First-principles data

PET-OMAD-S (machine-learned potential) gives LiMg7 [#187] a volume of 21.9 Å3/atom.
DFT-PBEsol gives Sn6PAs3 [R-3m] a volume of 29.4 Å3/atom.
Measurements on BaZrO3 (Pm-3m) at ambient pressure find a volume of 14.73 Å³/atom (diffraction). rigid-ion Morse (force field) predicts that cubic BaZrO3 [Pm-3m] (at 12 GPa) has a volume of 14.0 Å3/atom.
rSCAN predicts that ordered Zr0.5Ti0.5 [#221] has a volume of 19.9 Å3/atom.
PET-OMat-S (machine-learned potential) predicts that BiSnCuIn [#156] has a volume of 26.0 Å3/atom.
In experiments on BaI2 (Pnma), the volume is 42.18 Å³/atom (diffraction). r2SCAN+D3(BJ) predicts that barium diiodide [#164] has a volume of 51.8 Å3/atom.
DFT (LDA) gives MoKCsF6 [#216] a volume of 16.8 Å3/atom.
SevenNet-l3i5 (machine-learned potential) gives Nb4C2PS [#187] (+2.4% biaxial strain in the (0001) plane) a volume of 14.2 Å3/atom.
Measurements on unstrained Fe2Ti (P63/mmc) find a volume of 12.89 Å³/atom (diffraction). SevenNet-l3i5 (machine-learned potential) predicts that C14 Laves phase Fe2Ti [#194] (+3.6% uniaxial strain along [0001]) has a volume of 12.8 Å3/atom.
PET-OMat-S+D3(BJ) (machine-learned potential) gives Cr2AgK3O8 [#164] a volume of 16.0 Å3/atom.
MACE-MPA-0 (machine-learned potential) predicts that Pb3S2Te [#139] has a volume of 30.3 Å3/atom.
PET-OMAD-S (machine-learned potential) gives ordered CdSn0.5Ge0.5O3 [#146] (at 12 GPa) a volume of 10.7 Å3/atom.